Calculated properties

TaReC in P4/nmm, #129 was studied in r2SCAN, where its formation energy per atom equals -0.50 eV/atom.

Within HSE06+D3, CdIn4Sb4Se in R3m is found to have a formation energy per atom of -0.22 eV/atom.

Within r2SCAN, the (120) surface of Zr4NbTe4 in I4/m is found to have a work function Φ of 3.49 eV.

KBiW2O8 in C2/c was studied in the study of doping limits (r2SCAN, against HSE06's band edges), where its p-type Fermi-level pinning energy above the valence-band maximum equals 1.07 eV.

Within r2SCAN+rVV10, the (0001) face of Pd₂Se₃ in R3̄m, #166 is found to have a surface energy of 0.30 J/m2.

Within r2SCAN+rVV10, Ag₂HgGeTeS₃ in Cm, #8 is found to have a formation energy per atom of -0.22 eV/atom.

Within r2SCAN, the (110) face of Heusler CuAuZn₂ in Fm3̄m, #225 is found to have a surface energy of 1.10 J/m2.

Sr₂Mn₂O₅ in Pbam, #55 was studied in r2SCAN+rVV10, where its mass density equals 5.47 g/cc, its formation energy with respect to competing phases equals -26 meV/atom and its E_coh per atom equals 5.49 eV/atom.

ordered Ga₀.₅Al₀.₅Sb in R3m, #160 was studied in the study of doping limits (r2SCAN+rVV10, against HSE06's band edges), where its n-type Fermi-level pinning position below the conduction band edge equals -0.27 eV and its p-type Fermi-level pinning energy above the valence-band maximum equals -0.70 eV.

Within r2SCAN+rVV10, the (101̄1) face of Tm₃N₂ in P3̄m1, #164 is found to have a surface energy of 1.64 J/m2.

The (100) surface of Ag2CdSiTe4 in Pc was studied in r2SCAN, where its surface energy equals 0.27 J/m2.

In₈As₇N in F4̄3m, #216 was studied in r2SCAN+rVV10, where its elongation of the Wulff polyhedron equals 1, its flatness of the equilibrium crystal shape equals 1, its fraction of the Wulff shape covered by the predominant {hkl} family equals 100 %, its Wulff-averaged surface energy equals 0.636 J/m2, its formation energy ΔEf for a 5 nm crystallite equals -0.109 eV/atom and its sphericity Ψ of the equilibrium particle shape equals 0.91.

Within r2SCAN, ScSbO4 in P2/c is found to have an elastic shear modulus of 90 GPa and a Young modulus of 232 GPa.

Ta₃MoCo₂ in Fmm2, #42 was studied in r2SCAN, where its bulk modulus equals 247 GPa.

Ta2Al3 in C2/m was studied in r2SCAN, where its elastic shear modulus equals 94 GPa and its Young modulus equals 234 GPa.

The (100) face of ordered Mg₀.₅Zn₀.₅SiAs₂ in I4̄, #82 was studied in r2SCAN, where its surface energy equals 0.86 J/m2.

rhombohedral LaGaO3 in R-3c was studied in HSE06, where its calculated band gap equals 5.59 eV. Experimentally, LaGaO3 (orthorhombic perovskite, Pnma) has a band gap of 4.4 eV.

The (111) face of TiMnBe₄ in F4̄3m, #216 was studied in RPBE (remark: on the Ti side of (111), next to Be, Mn and Ti), where its ΔE‡(N₂* dissociation, RPBE) equals 0.06 eV and its E_ads(dissociated N₂, adjacent fragments, RPBE) equals -3.68 eV.

Within the study of adsorption in HSE06 (starting from r2SCAN's structures), the (001) face of La₃Ta₂P₂N₄ in I4/mmm, #139 is found to have an adsorption energy E_ads of H at the HSE06 level of 0.81 eV, an adsorption energy E_ads of Cl at the HSE06 level of -0.35 eV and an E_ads(H) − E_ads(Cl) (HSE06) of 1.16 eV.

The (310) face of Fe₄Co₅Ge in C2/m, #12 was studied in r2SCAN, where its work function Φ equals 4.45 eV.

ThAu2Al2 in P4/nmm was studied in r2SCAN, where its mass density equals 11.22 g/cc, its formation energy with respect to competing phases equals -75 meV/atom, its E_coh per atom equals 4.77 eV/atom and its electronic density of states at the Fermi level N(EF) equals 0.36 per eV per atom.

The (112) face of Th₂Ge in I4/mcm, #140 was studied in r2SCAN+rVV10, where its work function Φ equals 3.21 eV.

rutile GeO₂ was studied in HSE06, where its calculated band gap equals 3.74 eV. Measurements on GeO2 (P42/mnm) find an optical gap of 5.35 eV (rutile, direct-allowed transition).

Within r2SCAN+rVV10, the (021) face of güggenite (Cu₂MgO₃) is found to have a surface energy of 1.14 J/m2.

Within r2SCAN+rVV10, ZnIn₂GeN₄ in I4̄2m, #121 is found to have a mass density of 6.61 g/cc, a formation energy with respect to competing phases of 45 meV/atom and an E_coh per atom of 3.99 eV/atom.

Th₈Pd₃₀Zn₂O in P4/mmm, #123 (no spin) was studied in r2SCAN, where its formation energy per atom equals -0.79 eV/atom.

K₄ZnAs₂ in R3̄m, #166 was studied in r2SCAN+rVV10, where its formation energy per atom equals -0.57 eV/atom.

The (112) face of LaPtGe in I4₁md, #109 was studied in PBEsol, where its surface energy equals 1.05 J/m2.

Within r2SCAN, a Co interstitial defect (Coᵢ) in Hf₅N₂ in C2/c, #15 is found to have a binding energy of an extra cobalt atom to the host lattice of -1.34 eV, a lattice volume expansion due to a single cobalt interstitial of 12.5 Å3 and a change in total magnetization of the cell upon insertion of one Co atom of 0.00 μB.

Within r2SCAN, a neutral N vacancy in Mn7InN2 in P4/mmm (N-rich) is found to have a formation energy E_f of 1.71 eV.

Within r2SCAN+U, Ni₈Co₃Sn(PO₄)₈ in P1, #1 is found to have a formation energy per atom of -1.98 eV/atom.

CdC₅N₄H₅Cl₃ in P2₁/c, #14 was studied in r2SCAN+rVV10, where its volume equals 13.2 A^3/atom. Measurements on CdC5N4H5Cl3 (P21/c) find a volume of 13.74 Å³/atom (298 K, diffraction).